Computed values

## Ti2ZnN (titanium zinc nitride) in Cmcm, No. 63
DFT-PBEsol results
V/N: 12.4 Å³/atom

## Mg2MoInO6 (magnesium molybdenum indium oxide) in R3, No. 146
MACE-MPA-0 (machine-learned potential) results
V/N: 11.6 Å³/atom

## Zr2WMoS8 (zirconium tungsten molybdenum sulfide) in Pmm2, No. 25
r²SCAN+D3(BJ) results
V/N: 20.0 Å³/atom

## NaLiSc2S4 (sodium lithium scandium sulfide) in P3m1, No. 156
PET-OMAD-S (machine-learned potential) results
V/N: 18.7 Å³/atom

## BaAg2AlSe4 (barium silver aluminum selenide) in I-42m, No. 121
PET-OMAD-S (machine-learned potential) results
V/N: 25.1 Å³/atom

## CoPtBr6 (cobalt platinum bromide) in C2/m, No. 12, ferromagnetic (110) planes stacked antiferromagnetically
rVV10 results
V/N: 28.1 Å³/atom

## Sn2MnSe3S3 in Cm, No. 8, +0.5% (001) biaxial strain
r²SCAN+rVV10 results
V/N: 23.5 Å³/atom

## Cs2CuAuI6 (cesium copper gold iodide) in I4/mmm, No. 139
DFT-HSE06 results
V/N: 43.3 Å³/atom

## Sr-Cd-Bi compound SrCd5Bi4 in P-3m1, No. 164
DFT-PBEsol results
V/N: 30.0 Å³/atom

## F in Fmmm, No. 69, under an applied pressure of 4 GPa
SevenNet-l3i5+D3(BJ) (machine-learned potential) results
V/N: 9.7 Å³/atom

## PtNiSi2 (platinum nickel silicide) in Pm, No. 6, +1.6% (001) biaxial strain
DFT-r2SCAN results
V/N: 13.7 Å³/atom

## Fe-Ni-Zn compound Fe2Ni5Zn in I4/mmm, No. 139
DFT-r2SCAN results
V/N: 11.1 Å³/atom

## Ga2O3 (gallium oxide) in Pnma, No. 62
PET-MAD-S 1.6 (machine-learned potential) results
remark: doubtful: a label or description may not fit the structure that was computed
V/N: 11.5 Å³/atom
lab value: Ga2O3 (C2/m): volume 10.44 Å³/atom (273 K, diffraction)

## BaZn2Si (barium zinc silicide) in P63/mmc, No. 194
DFT-r2SCAN results
remark: doubtful
V/N: 23.5 Å³/atom

## Mg2GePbP4 in I-4, No. 82
DFT-PBEsol results
V/N: 24.0 Å³/atom

## La2NiSb (lanthanum nickel antimonide) in Pnma, No. 62
BEEF-vdW results
V/N: 28.1 Å³/atom

## LaNiCu2 in R3m
PET-OMat-S (machine-learned potential) results
V/N: 18.2 Å³/atom

## ZrTi2GeO8 in Cm, No. 8, under an applied pressure of 5 GPa
DFT-PBEsol results
V/N: 11.6 Å³/atom

## ZrTi4Se10 (zirconium titanium selenide) in P-3m1, No. 164
r²SCAN+rVV10 results
V/N: 22.7 Å³/atom

## RbTlAg2Te2 (rubidium thallium silver telluride) in P-3m1, No. 164, ordered P-3m1 structure with 62% unlike-atom pairs
DFT-HSE06 results
V/N: 33.1 Å³/atom

## Hg3Zn2Te5 in R3m
PET-MAD-S 1.6 (machine-learned potential) results
V/N: 32.7 Å³/atom

## Mg2Cd2ZnTe5 (magnesium cadmium zinc telluride) in R3m, No. 160
DFT-r2SCAN results
V/N: 26.6 Å³/atom

## Pt3HgIn2 in P4/mmm
PET-OMAD-S (machine-learned potential) results
V/N: 17.3 Å³/atom

## U3ReO12 (uranium rhenium oxide) in Im-3m, No. 229, +0.75% (110) biaxial strain
PET-OMat-S (machine-learned potential) results
V/N: 17.2 Å³/atom